DFT results

DFT (PBEsol) gives a 2D sheet of ordered Hf0.5Ti0.5S2 (+2% in-plane biaxial strain) an electron affinity of 5.7 eV.
DFT (PBEsol) gives rocksalt tin monoselenide (space group Fm-3m, #225) a volume of 26 Å³/atom. In the lab, it shows a volume of 27.27 Å³/atom (diffraction).
DFT (PBE) gives BaMnSb2 (space group I4/mmm, #139) a net moment of 0.0 μB/atom.
DFT (PBE) gives LAO (space group P6_3/mmc, #194) an energy of formation of -3.1 eV/atom. As measured, LaAlO3 (perovskite, R-3c) has a formation enthalpy of -1801.6 kJ/mol (298 K).